{"compound": "hexagonal close-packed Ru", "system": "biaxial ε∥ = +3%, (101̄0) plane", "method": "GFN1-xTB (tight binding)", "V/N [A^3/atom]": 14.7, "experiment": "unstrained Ru (P63/mmc): volume 13.57 Å³/atom (diffraction)"}